Mg4CuO5(110) surface (I4/mmm, No. 139), 6.3 Å thin film by HSEsol => max. atomic spin moment m_s 0.769 μ_B
gadolinium orthovanadate, (100) thin film, approximately 7 Å thick, with S on the outermost O sites by EV93 => max. atomic spin moment m_s 6.752 μ_B
KCrSeTe(11-20) surface (R3m, No. 160), 5.9 Å thin film by DFT (PBEsol) => max. atomic spin moment m_s 3.068 μ_B
CsCl-type ScCo(110) surface, 6.5 Å thin film by DFT (PBEsol) => max. atomic spin moment m_s 0.045 μ_B
zirconium(IV) oxide (Pca21, No. 29), Re dopant on a Zr site (ReZr), 1 in every 8 substituted by vdW-DF-cx (remark: doubtful: differences from other cells or methods may come from unequal k-meshes, smearings or other settings) => max. atomic spin moment m_s 2.140 μ_B
antifluorite Li6CoO4 by AM05+U => max. atomic spin moment m_s 2.604 μ_B
FeBi2HfO6(010) surface (P21/c, No. 14), 9.0 Å thin film by r2SCAN meta-GGA => max. atomic spin moment m_s 3.501 μ_B
chromium phosphorus tetrasulfide (C2/m, No. 12) by rVV10 => max. atomic spin moment m_s 2.716 μ_B; vs experimental value: ordered moment 2.8 μB (for Cr, give or take 0.1, at 3 K, by neutron diffraction, on a powder)
H2CuSeO5 (P-1) by DFT (PBEsol) => max. atomic spin moment m_s 0.649 μ_B
ε-HFeO2(100) surface, 8.3 Å thin film by DFT (PBEsol) => max. atomic spin moment m_s 3.454 μ_B
Ba4PdP2 (I-42d, No. 122), Co dopant on a Pd site (CoPd), 1 in every 4 substituted by DFT-LDA => max. atomic spin moment m_s 1.374 μ_B
Cr3AgO8 (P-1, No. 2) by r2SCAN+rVV10 => max. atomic spin moment m_s 2.394 μ_B
CuMn2InSe4 (I-42m, No. 121) by r2SCAN meta-GGA => max. atomic spin moment m_s 4.232 μ_B
Ba4LaRu3O12 (C2/m, No. 12) by HSE03 => max. atomic spin moment m_s 1.640 μ_B
Cr2Ag2SbS6 (C2/m), (010) surface, 16.1 Å film by r2SCAN meta-GGA => max. atomic spin moment m_s 2.769 μ_B
NdOBr (P4/nmm) by rev-vdW-DF2 => max. atomic spin moment m_s 2.864 μ_B